formula & space group & case & method & remark & ω_max(Γ) [1/cm] & measured \\
\hline
33R-silicon carbide & R3m & -1% equibiaxial strain in (11-20) & r²SCAN & without LO-TO splitting & 989 & unstrained SiC (3-layer polytype, F-43m): highest zone-centre phonon 795 cm⁻¹ (Raman) \\
LiFeZr2O6 (lithium iron zirconium oxide) & R3 & - & HSE & without LO-TO splitting & 716 & - \\